- Mg3CdTe4 in P-4m2, Bi substituting for Te (next to 2 Cd and 2 Mg), 1 in 16: AM05 (remark: doubtful) calculated maximum bandgap in the neighbourhood of the Fermi energy 1.232 eV [experimental value: Mg3CdTe4 (alloy, F-43m): band gap = 2.8 eV (film)]